DFT results

At the PBEsol level, Ba2MgBi2 in Cmc21 shows a mean atomic volume of 39 Å³/atom.
According to rev-vdW-DF2, antimony selenobromide (SbSeBr) in P3m1, No. 156 has a mean atomic volume of 30 Å³/atom.
According to r2SCAN, WMo₆ in R-3m, No. 166 has a mean atomic volume of 16 Å³/atom.
According to PBEsol, In₂AlP₂As in Cm, No. 8 (at a pressure of 1.5 GPa) has a mean atomic volume of 24 Å³/atom.
According to HISS, AgGa₃As₂Te₂ in P-4m2, No. 115 has a mean atomic volume of 26 Å³/atom.
At the PBEsol level, La₄Pd₂Zn₂BC in I4/mmm, No. 139 (-1.2% strain applied along the [100] axis) shows a mean atomic volume of 22 Å³/atom.
According to MACE-MPA-0 (machine-learned potential), Rb2K3AgO2Te in Pmm2 has a mean atomic volume of 32 Å³/atom.
According to PET-OMat-S (machine-learned potential), Si₅Ge₃ in P1, No. 1 has a mean atomic volume of 20 Å³/atom.
According to PBEsol, Mg₃GaN in Pm-3m, No. 221 has a mean atomic volume of 15 Å³/atom.
According to r2SCAN+SOC, Ti₆ZnSn₂ in P-62m, No. 189 has a mean atomic volume of 18 Å³/atom.
At the MACE-MPA-0 (machine-learned potential) level, TaSi₂C₃ in P3m1, No. 156 (+1% strain applied along the [0001] axis) shows a mean atomic volume of 12 Å³/atom.
According to r2SCAN, Ba₃GeN in Pm-3m, No. 221 has a mean atomic volume of 32 Å³/atom.
At the LDA level, MgCaO2 in R-3m shows a mean atomic volume of 11 Å³/atom.
At the MACE-MPA-0 (machine-learned potential) level, In₂Ti₂O₇ in C2/m, No. 12 (-3% (001) biaxial strain) shows a mean atomic volume of 14 Å³/atom.
At the PBEsol level, TiInSb in P4/nmm shows a mean atomic volume of 21 Å³/atom.
As measured, unstrained HfGe2 (Cmcm) has a volume of 18.03 Å³/atom (diffraction). According to HSE06, hafnium digermanide (HfGe₂) in Cmcm, No. 63 (-1.5% (001) biaxial strain) has a mean atomic volume of 17 Å³/atom.
At the PBEsol level, GaInAsSb in P3m1, No. 156 shows a mean atomic volume of 28 Å³/atom.
At the r2SCAN+D3(BJ)-ATM level, Mg₂LiCuV₂O₈ in Amm2, No. 38 shows a mean atomic volume of 11 Å³/atom.
At the HISS level, Ag2Ga2GeO6 in C2/m shows a mean atomic volume of 12 Å³/atom.
At the PBEsol level, In₄GaP₂As₃ in R3m, No. 160 shows a mean atomic volume of 26 Å³/atom.
At the PBEsol level, LiMgPtP in F-43m, No. 216 shows a mean atomic volume of 14 Å³/atom.
At the PBEsol level, pyrite-type magnesium peroxide shows a mean atomic volume of 9 Å³/atom.
At the r2SCAN+SOC level, Ta3W2Mo in P2/m shows a mean atomic volume of 17 Å³/atom.
At the EAM (force field) level, MoCu₂ in P6/mmm, No. 191 shows a mean atomic volume of 14 Å³/atom.
According to r2SCAN, BaInO₆I in P312, No. 149 has a mean atomic volume of 16 Å³/atom.
According to SevenNet-0+D3(BJ) (machine-learned potential), ScSb₂Se₂S₂Br in C2/m, No. 12 (-1% strain applied along the [010] axis) has a mean atomic volume of 24 Å³/atom.
When unstrained PdTe (P63/mmc) is measured, the volume is 21.17 Å³/atom (diffraction). At the PET-OMat-S (machine-learned potential) level, kotulskite (palladium monotelluride) (-0.75% strain applied along the [0001] axis) shows a mean atomic volume of 22 Å³/atom.
At the r2SCAN level, Hg₃STe₂ in C2, No. 5 shows a mean atomic volume of 31 Å³/atom.
At the HSE06 level, Nb3Rh2Pt in P4/mmm shows a mean atomic volume of 16 Å³/atom.
According to r2SCAN, MgCdS2 in P1 has a mean atomic volume of 23 Å³/atom.
Measurements on unstrained Pt3Sn (Pm-3m) find a volume of 16.00 Å³/atom (diffraction). At the PBEsol level, L12 Pt₃Sn (-2% (001) biaxial strain) shows a mean atomic volume of 16 Å³/atom.
At the HSE06 level, In2AlGaSe4 in Cm shows a mean atomic volume of 28 Å³/atom.